DFT results

Task: estimate the r²SCAN result for Ta2Ir (I4/mcm, No. 140).
Answer: bulk resistivity at room temperature 80.1 μΩ cm

Q: What does PET-OMat-S (machine-learned potential) give for Cu2HgSnS4 (I-42m, No. 121) (ε_[110] = -1%, uniaxial)?
A: The E(ε) − E(0) is 0.478 meV per atom and the uniaxial tensile stress (negative in compression) is -0.696 GPa.

Q: What does r²SCAN give for Al7P2As3Sb2 (R3m, No. 160)?
A: The density is 3.563 g cm⁻³, the average nearest-neighbour interatomic distance is 2.453 angstrom, the cell parameter a is 4.071 angstrom, the cell length c is 70.06 angstrom and the mean bond length between the Al site and its 4 nearest neighbours is 2.499 angstrom.

Q: What does PBEsol give for MnSn2 (P4/mmm) (remark: not the ground state)?
A: The average volume per atom is 21.5 Å³/atom.
Experimentally, MnSn2 (I4/mcm) has a volume of 20.13 Å³/atom (diffraction).

Task: estimate the r2SCAN+D3(BJ)-ATM result for Ca2LaTaO6 (C2/m, No. 12).
Answer: harmonic mean of the directional hole effective masses 2.257 m_0

Task: estimate the LDA result for W2Ru6Al3Ga (I4mm, No. 107) (remark: doubtful: it includes the strain energy of another functional's geometry).
Answer: enthalpy of formation -0.42 eV atom⁻¹

Q: What does PBEsol give for Hf2ZrAg (P4/mmm)?
A: The orientation-averaged ρλ product is 16.90 10⁻¹⁶ Ω m², the in-plane ρλ product is 14.68 10⁻¹⁶ Ω m², the ρ × λ parallel to the c axis is 24.22 10⁻¹⁶ Ω m², the VRH Poisson's ratio is 0.309, the v_L (polycrystal) is 4.046 km s⁻¹ and the polycrystalline shear wave velocity is 2.127 km s⁻¹.

Q: What does Stillinger-Weber (force field) give for Hg4SSe2Te (P3m1)?
A: The compression modulus is 51 GPa.

Q: What does PBEsol give for RhZn2Ga (P4/mmm)?
A: The average volume per atom is 13.6 Å³/atom.

Task: estimate the r²SCAN result for Mg2Cd4S3Se3 (P3m1, No. 156) (biaxially strained by +1% in the (0001) plane).
Answer: average volume per atom 26.5 Å³/atom

Task: estimate the CHGNet 0.3.0 (machine-learned potential) result for FeSi-type PtAl (under biaxial strain of +1.6% in the (111) plane, other dimensions fixed).
Answer: lowest zone-centre optic mode frequency (negative when imaginary) 43.20 cm^-1

Q: What does LDA give for LiScC (F-43m, No. 216) (ε_[111] = -1%, uniaxial)?
A: The theoretical minimum direct band gap is 0.896 eV.

Task: estimate the PBEsol+D3(BJ) result for MgCu2GeTe4 (I-42m).
Answer: theoretical energy band gap 0.15 eV

Task: estimate the HSE06 result for Nb2AuC (R-3m, No. 166) (under biaxial strain of +1.5% in the (10-10) plane, other dimensions fixed).
Answer: theoretical energy band gap 0.00 eV

Q: What does PBEsol give for SrZnP (C2/m, No. 12)?
A: The lowest zone-centre optic mode frequency (negative when imaginary) is 102.3 cm^-1.

Q: What does PET-OMAD-S (machine-learned potential) give for LaAg2In2 (Fmmm, No. 69) (remark: doubtful: it relaxed to a cell whose proportions differ from the given one's by over 8%)?
A: The highest Γ-point phonon frequency of the simulation cell is 188.0 cm^-1.

Task: estimate the PBEsol result for tetragonal SrHfO3 (I4/mcm, No. 140) (biaxially strained by +1.5% in the (100) plane).
Answer: ε_s 42.3
Experimentally, unstrained SrHfO3 (orthorhombic perovskite, Pnma) has a static permittivity of 26.2 (300 K, parallel-plate capacitance).

Q: What does r²SCAN give for MoAu2 (Fd-3m)?
A: The density is 15.54 g cm⁻³, the average nearest-neighbour interatomic distance is 2.798 angstrom, the cell parameter a is 7.482 angstrom and the mean bond length between the Au site and its 6 nearest neighbours is 2.645 angstrom.

Q: What does r²SCAN give for Li2LuAlO4 (I-42m, No. 121)?
A: The theoretical energy band gap is 5.58 eV.

Q: What does HSE06 give for Ag3P11 (Cm)?
A: The enthalpy of formation is -0.08 eV atom⁻¹.

Task: estimate the RPA@r2SCAN result for SrTe (F-43m, No. 216).
Answer: energy relative to the rock-salt phase 355.0 meV per atom

Task: estimate the PET-OMat-S (machine-learned potential) result for SiS2 (P3221, No. 154).
Answer: average volume per atom 22.2 Å³/atom
Measurements on SiS2 (I-42d) find a volume of 21.34 Å³/atom (diffraction).

Task: estimate the r2SCAN+D3(BJ) result for CaBiSbF8 (Cm, No. 8).
Answer: mean bond length between the Ca site and its 6 nearest neighbours 2.283 angstrom

Q: What does rVV10 give for CoSr2I6 (C2/m, No. 12)?
A: The average volume per atom is 36.2 Å³/atom.

Q: What does DD-r2SCANH give for BaSr2Zn3O6 (C2) (at 1.5 GPa)?
A: The theoretical minimum direct band gap is 5.080 eV.

Q: What does r²SCAN give for VGeSb (I4mm) (on the lattice of VGeAs)?
A: The electronic density of states near the Fermi level (within about 0.2 eV) is 0.310 states/eV per atom and the ⟨v_F⟩ is 3.298 10⁵ m/s.

Task: estimate the LDA result for hexagonal MnCoGe (P63/mmc).
Answer: total magnetic moment per atom 0.85 μB per atom
When it is measured, the saturation moment per atom is 0.9267 μB (hexagonal Ni2In-type, literature measurement).

Task: estimate the LDA result for Bi2Cl2I3Br (P1, No. 1).
Answer: average volume per atom 36.4 Å³/atom

Task: estimate the HSE06 result for Pt5Ag (Cmmm, No. 65).
Answer: enthalpy of formation -0.01 eV atom⁻¹

Q: What does HSE12s give for TiPtAu (P4/nmm, No. 129)?
A: The theoretical energy band gap is 0.00 eV.

Q: What does PBEsol give for CaCu (Cmcm, No. 63) (cell parameters taken from SrCu)?
A: The bulk resistivity at room temperature is 10.7 μΩ cm.

Q: What does SevenNet-l3i5 (machine-learned potential) give for YCuZn4 (R3m, No. 160)?
A: The enthalpy of formation is -0.25 eV atom⁻¹.